{"compound": "γ-TiAl", "method": "DFT (LDA)", "density of states N(E) averaged over approximately E_F ± 0.2 eV [states/eV per atom]": 0.870, "Fermi-surface average of v_F [10⁵ m/s]": 3.833, "modulus of rigidity (Hill average) [GPa]": 71.47, "Hill-averaged Young's modulus [GPa]": 180.8, "elastic stiffness coefficient c11 [GPa]": 210.5, "elastic stiffness coefficient c12 [GPa]": 76.81, "experimental value": "TiAl (γ, P4/mmm): shear modulus 75.7 GPa (298 K), Young's modulus 175 GPa"}
{"compound": "α-Ca", "method": "DFT-r2SCAN", "density of states N(E) averaged over approximately E_F ± 0.2 eV [states/eV per atom]": 1.197, "Fermi-surface average of v_F [10⁵ m/s]": 4.620, "modulus of rigidity (Hill average) [GPa]": 9.04, "Hill-averaged Young's modulus [GPa]": 23.27, "elastic stiffness coefficient c11 [GPa]": 22.85, "elastic stiffness coefficient c12 [GPa]": 15.89, "experimental value": "shear modulus 7.9 GPa, Young's modulus 20.7 GPa (FCC, 298 K), C11 28 GPa, C12 18.2 GPa"}
{"compound": "ReSeTe", "system": "sheet", "method": "RPBE", "density of states N(E) averaged over approximately E_F ± 0.2 eV [states/eV per atom]": 0.719}
{"compound": "BiSe", "space_group": "Fm-3m", "system": "at 3 GPa", "method": "PBE+D4", "density of states N(E) averaged over approximately E_F ± 0.2 eV [states/eV per atom]": 0.701, "Fermi-surface average of v_F [10⁵ m/s]": 10.30}
{"compound": "InPbSi", "space_group": "P63/mmc", "system": "at 1 GPa", "method": "DFT-r2SCAN", "density of states N(E) averaged over approximately E_F ± 0.2 eV [states/eV per atom]": 0.410}
{"compound": "Ta3W2C5", "space_group": "I4/mmm", "system": "at 6 GPa", "method": "DFT-r2SCAN", "density of states N(E) averaged over approximately E_F ± 0.2 eV [states/eV per atom]": 0.314}
{"compound": "WGeSi", "space_group": "Cm, No. 8", "system": "uniaxial ε_[010] = +3%, ε_⊥ = 0", "method": "DFT-PBEsol", "density of states N(E) averaged over approximately E_F ± 0.2 eV [states/eV per atom]": 0.167, "E_strain [meV/atom]": 16.60, "tension-positive uniaxial stress [GPa]": 12.13}
{"compound": "TaMoCo4Ni2", "space_group": "Amm2, No. 38", "system": "ε_biax = +1.6% in the (010) plane", "method": "DFT (LDA)", "density of states N(E) averaged over approximately E_F ± 0.2 eV [states/eV per atom]": 0.909, "spin polarization ratio near the Fermi energy [%]": -20.50, "largest local magnetic moment (spin contribution) [μ_B]": 0.150, "E_strain [meV/atom]": 9.087, "half-trace of the in-plane stress tensor (compression negative) [GPa]": 8.160}
{"compound": "WC-type NbN", "system": "ε_biax = -1.2% in the (10-10) plane", "method": "revTPSS", "density of states N(E) averaged over approximately E_F ± 0.2 eV [states/eV per atom]": 0.107, "E_strain [meV/atom]": 7.509, "half-trace of the in-plane stress tensor (compression negative) [GPa]": -9.113}
{"compound": "MgLa2BiO6", "space_group": "R-3", "system": "at 8 GPa", "method": "DFT-r2SCAN", "density of states N(E) averaged over approximately E_F ± 0.2 eV [states/eV per atom]": 0.428}
{"compound": "Mn2Ir4HgGe", "space_group": "R-3m, No. 166", "system": "ε_biax = +3% in the (0001) plane", "method": "DFT-PBEsol", "density of states N(E) averaged over approximately E_F ± 0.2 eV [states/eV per atom]": 0.627, "spin polarization ratio near the Fermi energy [%]": 84.88, "largest local magnetic moment (spin contribution) [μ_B]": 3.509}
{"compound": "Pt2AgCu5", "space_group": "Cmmm, No. 65", "system": "ε_biax = +1.5% in the (010) plane", "method": "revTPSS", "remark": "doubtful", "density of states N(E) averaged over approximately E_F ± 0.2 eV [states/eV per atom]": 0.365}
{"compound": "4H-Au", "system": "-0.75% strain applied along the [0001] axis", "method": "PW91", "remark": "doubtful: the k-mesh, or the interpolation on it, may be too coarse", "density of states N(E) averaged over approximately E_F ± 0.2 eV [states/eV per atom]": 0.293}
{"compound": "HfTaGeO6", "space_group": "Imm2, No. 44", "method": "DFT-r2SCAN", "density of states N(E) averaged over approximately E_F ± 0.2 eV [states/eV per atom]": 0.092}
{"compound": "MoPd2Co3Si3", "space_group": "Amm2, No. 38", "method": "optB88-vdW", "density of states N(E) averaged over approximately E_F ± 0.2 eV [states/eV per atom]": 0.747}
{"compound": "Ge3SnC4", "space_group": "P3m1", "method": "GFN1-xTB (tight binding)", "density of states N(E) averaged over approximately E_F ± 0.2 eV [states/eV per atom]": 0.468}
{"compound": "Bi2MnAlO6", "space_group": "I4/m, No. 87", "method": "DFT (LDA)", "density of states N(E) averaged over approximately E_F ± 0.2 eV [states/eV per atom]": 0.151, "spin polarization ratio near the Fermi energy [%]": 56.68, "largest local magnetic moment (spin contribution) [μ_B]": 3.356}
{"compound": "FeRhO4", "system": "isolated sheet", "method": "rSCAN", "density of states N(E) averaged over approximately E_F ± 0.2 eV [states/eV per atom]": 0.400, "spin polarization ratio near the Fermi energy [%]": -10.33, "largest local magnetic moment (spin contribution) [μ_B]": 2.385}
{"compound": "Hf2ZrTiN4", "space_group": "R3m", "method": "DFT-PBEsol", "density of states N(E) averaged over approximately E_F ± 0.2 eV [states/eV per atom]": 0.314}
{"compound": "CuIn2", "space_group": "P-3m1, No. 164", "method": "DFT-PBEsol", "density of states N(E) averaged over approximately E_F ± 0.2 eV [states/eV per atom]": 0.330, "Fermi-surface average of v_F [10⁵ m/s]": 11.17}
{"compound": "SrZr3O6", "space_group": "R32, No. 155", "system": "lattice fixed to that of SrTi3O6", "method": "DFT-PBEsol", "density of states N(E) averaged over approximately E_F ± 0.2 eV [states/eV per atom]": 0.614}
{"compound": "TiWGa6", "space_group": "C2/m", "method": "DFT-r2SCAN", "density of states N(E) averaged over approximately E_F ± 0.2 eV [states/eV per atom]": 0.223}
{"compound": "CoCuAl2", "space_group": "Cmme, No. 67", "system": "(001) plane strained biaxially by +3%, remaining dimensions unchanged", "method": "LDA (VWN)", "density of states N(E) averaged over approximately E_F ± 0.2 eV [states/eV per atom]": 0.138}
{"compound": "WC-type MoN", "space_group": "P-6m2", "method": "rSCAN", "density of states N(E) averaged over approximately E_F ± 0.2 eV [states/eV per atom]": 0.531, "Fermi-surface average of v_F [10⁵ m/s]": 6.455}
{"compound": "face-centered cubic Pt", "method": "DFT-r2SCAN", "density of states N(E) averaged over approximately E_F ± 0.2 eV [states/eV per atom]": 1.792, "Fermi-surface average of v_F [10⁵ m/s]": 4.224}
{"compound": "CsCl-type MgSc", "system": "+2% strain applied along the [110] axis", "method": "DFT-PBEsol", "density of states N(E) averaged over approximately E_F ± 0.2 eV [states/eV per atom]": 1.249, "Fermi-surface average of v_F [10⁵ m/s]": 2.954, "E_strain [meV/atom]": 1.825, "tension-positive uniaxial stress [GPa]": 1.391}
{"compound": "Ge2Ga2Se5", "space_group": "P-3m1, No. 164", "method": "rev-vdW-DF2", "density of states N(E) averaged over approximately E_F ± 0.2 eV [states/eV per atom]": 0.189}
{"compound": "In", "space_group": "Pm-3m, No. 221", "method": "DFT-PBE", "density of states N(E) averaged over approximately E_F ± 0.2 eV [states/eV per atom]": 0.571, "Fermi-surface average of v_F [10⁵ m/s]": 12.92}
{"compound": "NbVC", "space_group": "P4/nmm, No. 129", "method": "LAK", "density of states N(E) averaged over approximately E_F ± 0.2 eV [states/eV per atom]": 0.388}
{"compound": "TiNbCo4", "space_group": "F-43m, No. 216", "system": "(110) plane strained biaxially by +3%, remaining dimensions unchanged", "method": "revPBE", "density of states N(E) averaged over approximately E_F ± 0.2 eV [states/eV per atom]": 1.631}
{"compound": "Nb2CN", "space_group": "P4/mmm", "method": "DFT-PBEsol", "density of states N(E) averaged over approximately E_F ± 0.2 eV [states/eV per atom]": 0.430, "Fermi-surface average of v_F [10⁵ m/s]": 7.971}
{"compound": "Bi2FeAlO6", "space_group": "P4/mmm, No. 123", "system": "at 6 gigapascals", "method": "DFT-r2SCAN", "density of states N(E) averaged over approximately E_F ± 0.2 eV [states/eV per atom]": 0.253, "spin polarization ratio near the Fermi energy [%]": -61.44}